HfZr3S8 (No. 121); HSE06@PBE; calculated E_g (direct) 2.230 eV
Ba2CaHf3O9 (No. 38); WC; calculated E_g (direct) 3.833 eV
ZrTiO4 (P21/m); DFT (PBEsol); calculated E_g (direct) 3.300 eV; vs expt.: ZrTiO4 (alloy, Pbcn): band gap = 3.65 eV (diffuse reflectance at room temperature)
Pb3Zn3S5Se (No. 156); DFT (LDA); calculated E_g (direct) 1.165 eV
tetragonal perovskite lead titanate; BLYP; calculated E_g (direct) 2.838 eV
InGaSe2 (No. 164); HSE06@PBE; calculated E_g (direct) 1.072 eV
Y2ScAlO6 (I4/m), at 4 GPa; TASK; calculated E_g (direct) 4.778 eV
Pt2S3Se (No. 156), constrained to the Zr2S3Se lattice; HSEsol; calculated E_g (direct) 1.623 eV
Li6ZnO4 (No. 137), +1.5% equibiaxial strain in (001), other strain components zero; LDA (VWN); calculated E_g (direct) 3.390 eV
lead selenite, two-dimensional (2D) nanosheet; PBE0@PBE; calculated E_g (direct) 5.779 eV
Sc2InGaN4 (No. 11), biaxial ε_∥ = -1.6%, (001) plane; PBE0; calculated E_g (direct) 3.249 eV
AlInN2 (P3m1), on the lattice of AlGaN2; DFT (PBEsol); calculated E_g (direct) 1.486 eV; vs expt.: Al0.5In0.5N (alloy, wurtzite, P63mc): optical gap = 2.56 eV (film, sputtered on sapphire, degenerate n-type 10^20-10^21 cm-3, Burstein-Moss shifted)
Mo2S3Te (No. 156); HSE06@PBE; calculated E_g (direct) 1.511 eV
orthorhombic tridymite (silica) (No. 20), under uniaxial strain of +4.5% in the [010] direction; HSE06+D3(BJ)-ATM; calculated E_g (direct) 7.236 eV; vs expt.: unstrained SiO2 (P42/mnm): optical gap = 8.75 eV (single crystal, 290 K, optical absorption threshold)
InGa3SeS3 (No. 156), uniaxial strain ∥ [0001]: -3%, transverse dimensions constant; rSCAN; calculated E_g (direct) 1.360 eV
AlB3N4 (Pmm2), at 1.5 GPa; hybrid DFT (HSE06); calculated E_g (direct) 4.143 eV
silicon diselenide (No. 72), constrained to the SiS2 lattice; RPBE; calculated E_g (direct) 1.628 eV
GeBiSbS4, sheet, +0.5% biaxial strain in its plane; DFT (PBEsol); calculated E_g (direct) 0.945 eV
lanthanum aluminate (No. 140); SCAN; calculated E_g (direct) 4.185 eV; vs expt.: LaAlO3 (R-3c): band gap = 5.6 eV (single crystal, optical measurement)
Cd5HgS3Se3 (No. 8), biaxial ε_∥ = +2%, (001) plane; DFT (PBEsol); calculated E_g (direct) 0.395 eV
GeSi2O6 (No. 21), biaxial ε_∥ = -2.4%, (001) plane; HSE06@PBE; calculated E_g (direct) 6.538 eV
clinopyroxene MgGeO3 (C2/c), +3.6% uniaxial strain along [001], other dimensions held; DFT (PBE); calculated E_g (direct) 2.678 eV; vs expt.: unstrained MgGeO3 (Pbca): optical gap = 5.68 eV (polycrystal, 295 K, diffuse reflectance)
matlockite-type BaFI (P4/nmm), +1.6% uniaxial strain along [100], other dimensions held; DFT (PBEsol); calculated E_g (direct) 3.779 eV
Ba2ZrTiO6 (Fm-3m); hybrid DFT (HSE06); calculated E_g (direct) 3.819 eV
melilite-type Ba2ZnGe2O7; DFT (r2SCAN); calculated E_g (direct) 3.905 eV
Cd2SSe (P-4m2), +2.4% shear strain between [100] and [001]; PBE0@PBE; calculated E_g (direct) 2.340 eV
antimony oxybromide, two-dimensional (2D) nanosheet, constrained to the VOBr lattice; hybrid DFT (HSE06); calculated E_g (direct) 2.221 eV
Pb2ZrSnSe6 (Cm); r2SCANh; calculated E_g (direct) 1.585 eV
2H-WSe2 (P63/mmc), +1.5% biaxial strain in the (0001) plane, other dimensions held; PBE0; calculated E_g (direct) 2.656 eV; vs expt.: unstrained WSe2 (P63/mmc): smallest direct gap = 1.62 eV (300 K, piezoreflectance)
Bi2InSbTe6, sheet, +2% biaxial strain in its plane; hybrid DFT (HSE06); calculated E_g (direct) 1.252 eV
YBi2O4Cl (No. 123); DFT (LDA); calculated E_g (direct) 1.517 eV
Ga2SeS (No. 186), biaxial ε_∥ = -0.5%, (0001) plane; PBEsol+D3(BJ); calculated E_g (direct) 1.308 eV